Relaxed structures from a DFT study of Rh on Zr's site in HfZrO4 (Cmmm)

They can include metastable forms and reference structures, such as a clean host or a free molecule. Learned potentials proposed many of the starting structures, and made any amorphous part.

A periodic cell (Hf24O96RhZr23, charge -1), relaxed in r2SCAN:
144
Lattice="-13.71 0 0 -6.855 -6.8707 9.7154 -6.855 6.8707 9.7154" pbc="T T T"
Hf -13.688 0 0.014
O -11.641 0 0.037
O -8.923 -0.001 0.037
Hf -6.877 0 0.014
O -4.773 0 -0.001
O -2.082 0 -0.001
Rh -10.282 0 1.619
Zr -3.427 0 1.619
O -15.792 0 3.239
Hf -13.688 0 3.224
O -11.641 0.001 3.202
O -8.923 0 3.202
Hf -6.876 0 3.225
O -4.773 0 3.239
Zr -10.282 -0.001 4.759
Zr -3.427 0 4.849
Zr -13.71 -3.435 4.856
Zr -6.855 -3.435 4.856
O -10.283 -2.11 4.857
O -3.428 -2.116 4.859
O -13.708 -1.324 4.852
O -6.856 -1.324 4.852
O -13.709 1.324 4.852
O -6.857 1.324 4.852
O -10.282 2.11 4.857
O -3.427 2.115 4.859
Zr -13.71 3.435 4.856
Zr -6.855 3.435 4.856
O -11.627 0 6.449
O -8.938 0 6.449
Hf -17.137 -3.429 6.489
O -15.055 -3.433 6.479
O -12.364 -3.438 6.475
Hf -10.282 -3.442 6.465
O -8.2 -3.437 6.475
O -5.509 -3.433 6.479
O -15.79 0 6.479
Hf -13.699 0 6.469
Hf -6.865 0 6.469
O -4.775 0 6.478
Hf -17.137 3.429 6.489
O -15.055 3.433 6.479
O -12.364 3.437 6.475
Hf -10.282 3.441 6.465
O -8.2 3.438 6.475
O -5.51 3.433 6.479
O -13.711 -5.547 8.102
O -6.853 -5.547 8.102
O -17.137 -4.761 8.097
O -10.282 -4.756 8.095
Zr -13.71 -3.436 8.098
Zr -6.855 -3.436 8.098
O -17.138 -2.117 8.106
O -10.283 -2.114 8.089
O -13.704 -1.322 8.093
O -6.86 -1.322 8.093
Zr -17.137 0 8.097
Zr -10.282 0 8.055
O -13.705 1.322 8.093
O -6.86 1.322 8.093
O -17.137 2.117 8.106
O -10.282 2.114 8.089
Zr -13.71 3.436 8.098
Zr -6.855 3.436 8.098
O -17.138 4.76 8.097
O -10.283 4.756 8.095
O -13.711 5.547 8.102
O -6.853 5.547 8.102
Hf -17.137 -3.479 9.733
O -19.223 -3.433 9.715
O -15.051 -3.433 9.714
O -12.362 -3.428 9.715
Hf -10.282 -3.433 9.713
O -8.203 -3.428 9.714
O -18.487 0 9.72
O -15.788 0 9.721
Hf -13.702 0 9.713
O -11.624 0 9.706
O -8.941 0 9.706
Hf -6.862 0 9.713
O -19.223 3.433 9.715
O -15.051 3.434 9.715
O -12.362 3.428 9.715
Hf -10.282 3.433 9.713
O -8.203 3.428 9.714
Hf -17.137 3.48 9.733
O -20.593 -5.541 11.335
O -13.682 -5.541 11.335
O -17.137 -4.789 11.334
O -10.282 -4.754 11.335
Zr -20.563 -3.437 11.335
Zr -13.712 -3.437 11.335
O -17.137 -2.131 11.335
O -10.283 -2.111 11.335
O -20.573 -1.322 11.335
O -13.701 -1.322 11.335
Zr -17.137 0 11.335
Zr -10.282 0 11.335
O -20.573 1.322 11.335
O -13.702 1.322 11.335
O -17.137 2.13 11.335
O -10.282 2.11 11.335
Zr -20.563 3.437 11.335
Zr -13.712 3.436 11.334
O -17.137 4.789 11.335
O -10.283 4.754 11.335
O -20.593 5.541 11.335
O -13.681 5.541 11.335
Hf -17.137 -3.48 12.936
O -18.486 0 12.949
O -15.788 0 12.949
Hf -17.137 3.479 12.936
O -21.913 -3.428 12.955
O -19.223 -3.434 12.955
O -15.051 -3.434 12.954
O -12.362 -3.429 12.955
Hf -10.282 -3.433 12.957
O -22.65 0 12.964
Hf -20.572 0 12.956
Hf -13.702 0 12.956
O -11.624 0 12.963
O -21.913 3.428 12.955
O -19.223 3.433 12.955
O -15.051 3.434 12.954
O -12.362 3.428 12.955
Hf -10.282 3.433 12.956
O -23.993 -2.114 14.58
O -17.137 -2.117 14.564
O -20.57 -1.322 14.576
O -13.704 -1.322 14.576
Zr -23.992 0 14.615
Zr -17.137 0 14.573
O -20.57 1.322 14.576
O -13.705 1.322 14.576
O -23.992 2.114 14.58
O -17.137 2.117 14.564
O -22.648 0 16.221
Hf -20.576 0 16.201
O -18.485 0 16.191
O -15.789 0 16.191
Hf -13.699 0 16.2
O -11.627 0 16.221
Zr -17.138 0 17.82
Zr -23.992 0 17.91

A periodic cell (Hf24O96RhZr23, charge +1, atomic moments summing to 1.9 μB), relaxed in r2SCAN with forces of up to 0.10 eV/Å left:
144
Lattice="-13.71 0 0 -6.855 -6.8707 9.7154 -6.855 6.8707 9.7154" pbc="T T T"
Hf -13.714 0 0.016
Hf -6.851 0 0.017
O -4.777 0 -0.002
O -2.078 0 -0.001
O -11.59 0 0.097
O -8.976 0 0.098
Rh -10.282 -0.001 1.62
Zr -3.427 0 1.619
O -11.589 0 3.141
O -8.975 0 3.143
O -15.788 0 3.24
Hf -13.714 0 3.222
Hf -6.851 0 3.222
O -4.777 0 3.24
O -13.681 -1.318 4.844
O -6.883 -1.318 4.844
Zr -10.281 0 4.836
O -13.682 1.318 4.844
O -6.883 1.318 4.844
Zr -6.859 -3.436 4.857
O -10.282 -2.102 4.854
O -3.428 -2.114 4.859
Zr -17.137 0 4.86
O -10.282 2.101 4.855
O -3.428 2.114 4.859
Zr -6.859 3.436 4.857
O -11.621 0 6.45
O -8.943 0 6.45
Hf -17.137 -3.438 6.467
O -15.056 -3.43 6.473
O -12.363 -3.441 6.481
Hf -10.283 -3.433 6.487
O -8.201 -3.441 6.481
O -5.508 -3.43 6.473
O -15.79 0 6.48
Hf -13.705 0 6.471
Hf -6.859 0 6.471
O -4.774 0 6.48
Hf -17.137 3.438 6.466
O -15.056 3.43 6.473
O -12.363 3.441 6.481
Hf -10.283 3.432 6.487
O -8.201 3.441 6.481
O -5.508 3.43 6.473
O -13.739 -5.553 8.11
O -6.826 -5.553 8.11
O -17.137 -4.77 8.099
O -10.282 -4.757 8.094
Zr -13.714 -3.435 8.097
Zr -6.851 -3.435 8.097
O -17.137 -2.127 8.111
O -10.283 -2.112 8.095
O -13.71 -1.322 8.093
O -6.854 -1.322 8.093
Zr -17.137 -0.001 8.101
Zr -10.283 0 8.085
O -13.71 1.322 8.093
O -6.854 1.322 8.093
O -17.137 2.127 8.111
O -10.283 2.112 8.095
Zr -13.714 3.434 8.097
Zr -6.851 3.435 8.097
O -17.138 4.769 8.099
O -10.282 4.757 8.094
O -13.739 5.552 8.11
O -6.826 5.552 8.11
O -19.21 -3.451 9.722
O -15.065 -3.45 9.722
Hf -17.137 -3.447 9.693
O -12.366 -3.434 9.713
Hf -10.282 -3.434 9.718
O -8.199 -3.433 9.712
O -18.48 0 9.721
O -15.795 0 9.721
Hf -13.706 0 9.714
O -11.626 0 9.708
O -8.94 0 9.708
Hf -6.859 0 9.714
Hf -17.137 3.446 9.692
O -12.366 3.433 9.713
Hf -10.282 3.434 9.718
O -8.199 3.434 9.712
O -19.209 3.451 9.722
O -15.065 3.451 9.722
O -20.582 -5.546 11.335
O -13.693 -5.546 11.335
O -17.137 -4.905 11.335
O -10.282 -4.759 11.335
Zr -20.569 -3.433 11.334
Zr -13.706 -3.433 11.335
O -17.137 -2.163 11.335
O -10.283 -2.113 11.334
O -20.566 -1.323 11.335
O -13.709 -1.323 11.335
Zr -17.137 0 11.335
Zr -10.283 0 11.335
O -20.566 1.323 11.335
O -13.709 1.323 11.335
O -10.282 2.113 11.335
O -17.137 2.163 11.334
Zr -20.569 3.433 11.334
Zr -13.706 3.433 11.335
O -10.283 4.758 11.334
O -17.138 4.905 11.335
O -20.582 5.546 11.335
O -13.693 5.546 11.335
O -19.21 -3.451 12.947
O -15.065 -3.451 12.947
O -18.48 0 12.948
O -15.795 0 12.948
O -19.21 3.45 12.947
O -15.065 3.451 12.947
O -21.909 -3.433 12.957
Hf -17.138 -3.447 12.977
O -12.366 -3.434 12.957
Hf -10.283 -3.434 12.951
O -22.649 0 12.961
Hf -20.569 0 12.955
Hf -13.706 0 12.955
O -11.625 0 12.961
O -21.909 3.434 12.957
Hf -17.138 3.445 12.977
O -12.366 3.433 12.957
Hf -10.282 3.434 12.951
Zr -20.561 -3.435 14.572
O -17.138 -2.127 14.558
O -10.282 -2.112 14.574
O -20.564 -1.322 14.577
O -13.71 -1.322 14.577
Zr -23.992 0 14.584
Zr -17.138 0 14.569
O -20.565 1.322 14.577
O -13.711 1.322 14.577
O -17.138 2.126 14.558
O -10.282 2.112 14.574
Zr -20.561 3.435 14.572
O -22.654 0 16.22
Hf -20.57 0 16.199
O -18.485 0 16.189
O -15.791 0 16.189
Hf -13.706 0 16.199
O -11.621 0 16.22
Zr -23.994 0 17.834
Zr -17.138 0 17.809

A periodic cell (Hf24O96RhZr23, charge -3, atomic moments summing to 2 μB), relaxed in r2SCAN:
144
Lattice="-13.71 0 0 -6.855 -6.8707 9.7154 -6.855 6.8707 9.7154" pbc="T T T"
Hf -6.847 0 0.005
Hf -0.008 0 0.004
Rh -10.283 0 1.622
Zr -3.428 0 1.619
O -15.822 0 3.248
Hf -13.719 0 3.234
Hf -6.846 0 3.234
O -4.743 0 3.248
O -11.776 0.001 3.415
O -8.789 0 3.414
Zr -10.282 0 4.717
Zr -13.72 -3.428 4.859
Zr -6.846 -3.428 4.859
O -17.138 -2.118 4.86
O -10.282 -2.128 4.858
O -13.788 -1.337 4.879
O -6.778 -1.338 4.879
Zr -17.138 0 4.864
O -13.789 1.337 4.879
O -6.778 1.337 4.879
O -17.137 2.118 4.861
O -10.282 2.127 4.858
Zr -13.72 3.428 4.859
Zr -6.846 3.428 4.859
O -15.056 -3.456 6.488
O -5.509 -3.456 6.488
Hf -17.137 -3.436 6.501
O -12.364 -3.415 6.466
Hf -10.282 -3.435 6.453
O -8.201 -3.415 6.466
O -15.792 0 6.492
Hf -13.697 0 6.471
O -11.641 0 6.486
O -8.925 0 6.487
Hf -6.868 0 6.471
O -4.773 0 6.491
Hf -17.138 3.436 6.501
O -12.364 3.415 6.466
Hf -10.283 3.435 6.453
O -8.201 3.415 6.466
O -15.056 3.456 6.488
O -5.509 3.455 6.488
Zr -10.283 0 8.044
O -13.633 -5.534 8.076
O -6.932 -5.534 8.076
O -10.283 -4.753 8.094
O -17.138 -4.743 8.096
Zr -13.7 -3.443 8.095
Zr -6.864 -3.443 8.095
O -17.138 -2.103 8.084
O -10.283 -2.115 8.095
O -13.711 -1.325 8.1
O -6.854 -1.325 8.1
Zr -17.138 0 8.095
O -13.711 1.325 8.1
O -6.854 1.325 8.1
O -17.138 2.103 8.084
O -10.282 2.115 8.095
Zr -13.7 3.443 8.095
Zr -6.865 3.443 8.095
O -17.138 4.743 8.096
O -10.283 4.753 8.094
O -13.632 5.534 8.075
O -6.931 5.534 8.075
Hf -17.137 -3.467 9.746
O -19.232 -3.431 9.706
O -15.043 -3.43 9.706
O -12.36 -3.423 9.722
Hf -10.282 -3.432 9.708
O -8.205 -3.423 9.721
O -18.492 0 9.717
O -15.783 0 9.717
Hf -13.703 0 9.712
O -11.628 0 9.715
O -8.937 0 9.715
Hf -6.862 0 9.712
O -19.232 3.43 9.706
O -15.043 3.431 9.706
O -12.36 3.423 9.722
Hf -10.282 3.433 9.708
O -8.205 3.423 9.721
Hf -17.137 3.468 9.746
O -20.617 -5.539 11.335
O -13.659 -5.539 11.335
O -10.282 -4.751 11.335
O -17.137 -4.653 11.334
Zr -20.553 -3.444 11.335
Zr -13.723 -3.444 11.335
O -17.138 -2.081 11.335
O -10.283 -2.112 11.335
O -20.567 -1.324 11.335
O -13.708 -1.324 11.335
Zr -17.137 0 11.335
Zr -10.282 0 11.335
O -20.567 1.324 11.335
O -13.708 1.324 11.335
O -17.137 2.081 11.335
O -10.282 2.112 11.335
Zr -20.553 3.444 11.335
Zr -13.723 3.444 11.335
O -17.138 4.653 11.335
O -10.283 4.75 11.335
O -20.616 5.539 11.335
O -13.658 5.539 11.335
Hf -17.138 -3.469 12.923
O -21.915 -3.423 12.948
O -12.36 -3.423 12.948
O -21.915 3.423 12.948
O -12.36 3.423 12.948
Hf -17.138 3.468 12.923
O -19.232 -3.431 12.964
O -15.043 -3.431 12.963
Hf -10.283 -3.433 12.961
O -22.647 0 12.955
Hf -20.572 0 12.957
O -18.491 0 12.953
O -15.783 0 12.953
Hf -13.703 0 12.957
O -11.628 0 12.955
O -19.232 3.43 12.964
O -15.043 3.431 12.964
Hf -10.283 3.432 12.962
O -17.137 -2.103 14.585
O -10.283 -2.115 14.575
O -20.564 -1.325 14.57
O -13.71 -1.325 14.569
Zr -23.992 0 14.626
Zr -17.137 0 14.574
O -20.564 1.325 14.57
O -13.711 1.325 14.57
O -17.137 2.103 14.586
O -10.282 2.115 14.575
O -22.634 0 16.183
Hf -20.578 0 16.198
O -18.483 0 16.178
O -15.792 0 16.178
Hf -13.697 0 16.198
O -11.64 0 16.183
Zr -17.138 0 17.805
Zr -23.993 0 17.953
O -25.484 0 19.258
O -22.5 -0.001 19.257
O -18.453 0 19.421
O -15.822 0 19.421

A periodic cell (Hf24O96RhZr23, charge -2, atomic moments summing to 1 μB), relaxed in r2SCAN:
144
Lattice="-13.71 0 0 -6.855 -6.8707 9.7154 -6.855 6.8707 9.7154" pbc="T T T"
Hf -13.673 0 0.02
O -11.658 0 0.013
O -2.072 0 0.002
Rh -10.283 0 1.62
Zr -3.427 0 1.619
O -15.828 0 3.249
Hf -13.728 0 3.245
O -8.906 0 3.226
Hf -6.892 0 3.218
O -4.783 0 3.237
O -11.773 0 3.434
Zr -10.291 0 4.743
Zr -13.721 -3.431 4.859
Zr -6.857 -3.434 4.855
O -10.262 -2.118 4.859
O -3.434 -2.118 4.86
O -13.792 -1.337 4.88
O -6.853 -1.326 4.855
Zr -3.449 0 4.853
O -13.792 1.337 4.88
O -6.853 1.326 4.855
O -10.262 2.118 4.858
O -3.433 2.117 4.86
Zr -13.721 3.431 4.858
Zr -6.857 3.434 4.855
O -15.058 -3.455 6.49
Hf -17.139 -3.431 6.495
O -12.362 -3.416 6.464
Hf -10.281 -3.44 6.458
O -8.198 -3.436 6.477
O -5.512 -3.434 6.477
O -15.81 0 6.489
Hf -13.713 0 6.473
O -11.644 0 6.468
O -8.938 0 6.474
Hf -6.879 0 6.471
O -4.788 0 6.486
Hf -17.138 3.431 6.496
O -12.362 3.415 6.464
Hf -10.281 3.44 6.458
O -8.198 3.437 6.477
O -5.512 3.434 6.477
O -15.058 3.456 6.49
Zr -10.292 0 8.047
O -13.628 -5.534 8.074
O -6.857 -5.545 8.099
O -17.157 -4.753 8.096
O -10.276 -4.753 8.094
Zr -13.698 -3.44 8.095
Zr -6.853 -3.437 8.099
O -17.141 -2.113 8.101
O -10.284 -2.116 8.092
O -13.713 -1.323 8.1
O -6.86 -1.324 8.097
Zr -17.144 0 8.099
O -13.713 1.323 8.1
O -6.86 1.324 8.097
O -17.141 2.113 8.101
O -10.283 2.117 8.092
Zr -13.698 3.44 8.095
Zr -6.853 3.437 8.099
O -17.158 4.753 8.096
O -10.277 4.753 8.094
O -13.628 5.534 8.074
O -6.856 5.545 8.099
Hf -17.135 -3.482 9.739
O -19.225 -3.432 9.717
O -15.047 -3.441 9.707
O -12.357 -3.423 9.719
Hf -10.28 -3.434 9.713
O -8.201 -3.429 9.717
O -18.493 0 9.725
O -15.79 0 9.72
Hf -13.706 0 9.714
O -11.627 0 9.711
O -8.943 0 9.708
Hf -6.865 0 9.714
O -19.225 3.432 9.717
O -15.047 3.442 9.707
O -12.357 3.423 9.719
Hf -10.28 3.434 9.712
O -8.201 3.429 9.717
Hf -17.135 3.482 9.739
O -20.601 -5.541 11.343
O -13.675 -5.541 11.326
O -10.282 -4.753 11.334
O -17.137 -4.745 11.334
Zr -20.56 -3.44 11.337
Zr -13.715 -3.44 11.332
O -17.138 -2.117 11.335
O -10.283 -2.11 11.335
O -20.571 -1.323 11.334
O -13.704 -1.323 11.335
Zr -17.137 0 11.335
Zr -10.282 0 11.335
O -20.571 1.323 11.334
O -13.704 1.323 11.335
O -17.137 2.117 11.335
O -10.282 2.11 11.335
Zr -20.56 3.44 11.337
Zr -13.715 3.44 11.332
O -17.138 4.745 11.335
O -10.283 4.753 11.335
O -20.601 5.541 11.343
O -13.674 5.541 11.326
Hf -17.14 -3.483 12.931
O -18.485 0 12.949
O -15.782 0 12.945
Hf -17.14 3.483 12.931
O -21.917 -3.423 12.95
O -19.227 -3.442 12.962
O -15.05 -3.432 12.952
O -12.364 -3.429 12.952
Hf -10.285 -3.434 12.957
O -22.647 0 12.959
Hf -20.569 0 12.955
Hf -13.7 0 12.955
O -11.622 0 12.961
O -21.917 3.423 12.95
O -19.227 3.442 12.962
O -15.05 3.432 12.952
O -12.364 3.429 12.952
Hf -10.285 3.434 12.957
O -23.992 -2.117 14.577
O -17.134 -2.113 14.568
O -20.561 -1.323 14.569
O -13.704 -1.324 14.573
Zr -23.983 0 14.622
Zr -17.131 0 14.57
O -20.562 1.323 14.569
O -13.705 1.324 14.573
O -23.991 2.117 14.577
O -17.134 2.113 14.568
O -22.631 0 16.201
Hf -20.563 0 16.196
O -18.465 0 16.181
O -15.777 0 16.184
Hf -13.687 0 16.199
O -11.628 0 16.196
Zr -17.116 0 17.816
Zr -23.985 0 17.927
O -22.502 0 19.236
Hf -20.547 0 19.424
O -18.447 0 19.42

A periodic cell (Hf24O96RhZr23, atomic moments summing to 1 μB), relaxed in r2SCAN:
144
Lattice="-13.71 0 0 -6.855 -6.8707 9.7154 -6.855 6.8707 9.7154" pbc="T T T"
Hf -13.698 0 0.012
Hf -6.867 0 0.014
O -4.774 0 -0.001
O -2.082 0 -0.001
O -11.62 0 0.066
O -8.947 -0.001 0.071
Rh -10.282 0 1.62
Zr -3.427 0 1.619
O -15.791 0 3.24
Hf -13.698 0 3.225
O -11.618 0 3.168
O -8.945 0 3.173
Hf -6.867 0 3.226
O -4.773 0 3.24
Zr -10.281 0 4.791
Zr -13.707 -3.435 4.857
Zr -6.857 -3.435 4.857
O -10.283 -2.107 4.859
O -3.427 -2.114 4.858
O -13.694 -1.322 4.851
O -6.869 -1.322 4.852
Zr -3.427 0 4.855
O -13.694 1.322 4.851
O -6.869 1.322 4.852
O -10.283 2.107 4.859
O -3.427 2.114 4.858
Zr -13.707 3.435 4.857
Zr -6.857 3.435 4.857
O -11.624 0 6.445
O -8.941 0 6.445
Hf -17.137 -3.432 6.477
O -15.056 -3.428 6.475
O -12.364 -3.442 6.479
Hf -10.282 -3.438 6.477
O -8.201 -3.441 6.478
O -5.509 -3.429 6.476
O -15.788 0 6.479
Hf -13.701 0 6.472
Hf -6.863 0 6.472
O -4.776 0 6.479
Hf -17.137 3.432 6.477
O -15.056 3.429 6.475
O -12.364 3.442 6.479
Hf -10.282 3.438 6.477
O -8.201 3.441 6.478
O -5.509 3.429 6.475
O -13.726 -5.549 8.103
O -6.841 -5.549 8.102
O -17.136 -4.764 8.095
O -10.283 -4.757 8.096
Zr -13.713 -3.435 8.097
Zr -6.853 -3.435 8.097
O -17.138 -2.123 8.111
O -10.283 -2.113 8.09
O -13.708 -1.323 8.094
O -6.856 -1.323 8.094
Zr -17.137 0 8.097
Zr -10.283 0 8.068
O -13.709 1.323 8.094
O -6.856 1.323 8.094
O -17.137 2.123 8.111
O -10.282 2.113 8.09
Zr -13.713 3.435 8.097
Zr -6.853 3.435 8.096
O -17.137 4.763 8.095
O -10.283 4.757 8.096
O -13.726 5.549 8.103
O -6.84 5.549 8.102
Hf -17.138 -3.464 9.711
O -19.216 -3.446 9.72
O -15.059 -3.446 9.72
O -12.364 -3.431 9.712
Hf -10.283 -3.43 9.714
O -8.201 -3.431 9.712
O -18.482 0 9.721
O -15.792 0 9.721
Hf -13.704 0 9.714
O -11.625 0 9.706
O -8.94 0 9.706
Hf -6.861 0 9.714
O -19.216 3.446 9.72
O -15.059 3.446 9.72
O -12.364 3.431 9.712
Hf -10.283 3.43 9.715
O -8.201 3.431 9.712
Hf -17.138 3.464 9.711
O -20.59 -5.545 11.335
O -13.685 -5.545 11.335
O -17.137 -4.86 11.335
O -10.282 -4.754 11.335
Zr -20.568 -3.436 11.334
Zr -13.707 -3.435 11.335
O -17.137 -2.152 11.335
O -10.283 -2.112 11.335
O -20.568 -1.323 11.335
O -13.706 -1.323 11.335
Zr -17.137 0 11.335
Zr -10.282 0 11.335
O -20.569 1.323 11.335
O -13.706 1.323 11.335
O -10.282 2.112 11.335
O -17.137 2.152 11.335
Zr -20.568 3.436 11.334
Zr -13.707 3.436 11.335
O -10.283 4.754 11.335
O -17.138 4.86 11.335
O -20.59 5.545 11.335
O -13.685 5.545 11.335
O -19.216 -3.447 12.949
O -15.058 -3.446 12.95
O -18.483 0 12.948
O -15.792 0 12.949
O -19.216 3.446 12.949
O -15.058 3.446 12.95
Hf -17.137 -3.464 12.958
O -21.91 -3.431 12.957
O -12.364 -3.431 12.957
Hf -10.282 -3.43 12.955
O -22.65 0 12.964
Hf -20.571 0 12.955
Hf -13.704 0 12.955
O -11.625 0 12.964
O -21.91 3.431 12.957
O -12.364 3.431 12.957
Hf -10.282 3.43 12.955
Hf -17.137 3.464 12.958
O -23.993 -2.113 14.58
O -17.137 -2.123 14.559
O -20.566 -1.323 14.575
O -13.708 -1.323 14.575
Zr -23.992 0 14.601
Zr -17.138 0 14.573
O -20.567 1.323 14.575
O -13.709 1.323 14.575
O -23.992 2.113 14.58
O -17.137 2.123 14.559
O -22.651 0 16.224
Hf -20.574 0 16.198
O -18.486 0 16.191
O -15.789 0 16.191
Hf -13.702 0 16.198
O -11.624 0 16.225
Zr -17.138 0 17.814
Zr -23.994 0 17.878

A periodic cell (Hf24O96RhZr23, charge +2, atomic moments summing to 2.8 μB), relaxed in r2SCAN:
144
Lattice="-13.71 0 0 -6.855 -6.8707 9.7154 -6.855 6.8707 9.7154" pbc="T T T"
Hf -6.809 0 0.013
O -4.773 0 -0.001
O -2.08 0 0
Hf -0.042 0 0.013
O -11.572 0 0.171
O -8.994 0 0.174
Rh -10.282 0 1.619
Zr -3.427 0 1.619
O -11.572 0 3.064
O -8.992 0 3.067
O -15.792 0 3.24
Hf -13.755 0 3.225
Hf -6.813 0 3.224
O -4.775 0.001 3.239
O -10.283 -2.091 4.843
O -13.668 -1.314 4.837
O -6.895 -1.314 4.838
O -13.669 1.315 4.837
O -6.894 1.315 4.838
O -10.283 2.091 4.843
O -17.139 -2.112 4.862
Zr -17.14 0 4.877
Zr -10.281 0 4.873
O -17.138 2.112 4.862
O -11.615 0 6.441
O -8.95 0 6.441
Hf -17.137 -3.438 6.463
O -15.057 -3.426 6.474
O -12.363 -3.444 6.48
Hf -10.283 -3.432 6.492
O -8.203 -3.443 6.479
O -5.507 -3.427 6.475
O -15.789 0 6.475
Hf -13.708 0 6.472
Hf -6.856 0 6.472
O -4.776 0.001 6.476
Hf -17.137 3.439 6.463
O -15.057 3.427 6.474
O -12.363 3.444 6.48
Hf -10.283 3.432 6.492
O -8.203 3.444 6.479
O -5.508 3.427 6.475
O -13.752 -5.556 8.116
O -6.815 -5.557 8.116
O -17.137 -4.78 8.112
O -10.281 -4.759 8.092
Zr -13.712 -3.43 8.097
Zr -6.853 -3.431 8.097
O -17.137 -2.123 8.105
O -10.283 -2.109 8.093
O -13.703 -1.32 8.089
O -6.862 -1.32 8.089
Zr -17.137 0 8.105
Zr -10.283 0 8.106
O -13.704 1.32 8.089
O -6.862 1.32 8.089
O -17.137 2.124 8.105
O -10.282 2.109 8.093
Zr -13.712 3.43 8.097
Zr -6.853 3.431 8.097
O -17.137 4.78 8.111
O -10.282 4.759 8.093
O -13.751 5.556 8.116
O -6.815 5.556 8.116
O -19.214 -3.443 9.721
Hf -17.137 -3.431 9.695
O -15.061 -3.442 9.722
O -12.364 -3.438 9.711
Hf -10.282 -3.433 9.72
O -8.201 -3.437 9.711
O -18.48 0 9.718
O -15.795 0 9.719
Hf -13.707 0 9.714
O -11.625 0.001 9.708
O -8.94 0 9.709
Hf -6.859 0 9.714
O -19.214 3.443 9.722
Hf -17.137 3.432 9.695
O -15.061 3.443 9.722
O -12.364 3.437 9.711
Hf -10.282 3.433 9.72
O -8.201 3.438 9.711
O -20.578 -5.548 11.335
O -13.697 -5.548 11.334
O -17.137 -4.882 11.335
O -10.282 -4.764 11.335
Zr -20.57 -3.425 11.334
Zr -13.705 -3.425 11.335
O -17.138 -2.151 11.335
O -10.283 -2.112 11.335
O -20.569 -1.32 11.334
O -13.706 -1.32 11.335
Zr -17.137 0 11.335
Zr -10.283 0 11.335
O -20.569 1.32 11.334
O -13.706 1.32 11.335
O -10.282 2.112 11.335
O -17.137 2.152 11.334
Zr -20.57 3.425 11.335
Zr -13.705 3.425 11.335
O -10.283 4.764 11.335
O -17.137 4.882 11.335
O -20.578 5.548 11.335
O -13.697 5.549 11.334
O -19.214 -3.443 12.948
O -15.061 -3.443 12.948
Hf -10.283 -3.433 12.95
O -19.214 3.442 12.948
O -15.061 3.443 12.948
Hf -10.283 3.433 12.95
O -21.911 -3.437 12.958
Hf -17.138 -3.431 12.975
O -12.364 -3.438 12.958
O -22.65 0 12.961
Hf -20.568 0 12.955
O -18.48 0 12.951
O -15.795 0 12.951
Hf -13.706 0 12.955
O -11.625 0.001 12.961
O -21.911 3.438 12.958
Hf -17.138 3.431 12.975
O -12.364 3.438 12.958
Zr -20.563 -3.43 14.572
Zr -13.712 -3.431 14.573
O -23.993 -2.108 14.577
O -17.138 -2.123 14.565
O -20.571 -1.32 14.58
O -13.703 -1.32 14.58
Zr -17.138 0 14.564
Zr -10.282 0 14.564
O -20.572 1.32 14.58
O -13.703 1.32 14.58
O -23.992 2.109 14.577
O -17.138 2.124 14.565
Zr -20.563 3.431 14.572
Zr -13.712 3.431 14.573
O -22.66 0 16.229
Hf -20.567 0 16.198
O -18.486 0 16.195
O -15.789 0 16.193
Hf -13.709 0 16.198
O -11.615 0.001 16.229
Zr -23.994 0.001 17.797
Zr -17.135 0 17.793
